r²SCAN+rVV10 predicts that SrO₂ (strontium dioxide) in C2/c, #15 has a volume per atom of 15 Å3/atom. In the lab, SrO2 (I4/mmm) shows a volume of 13.76 Å³/atom (diffraction).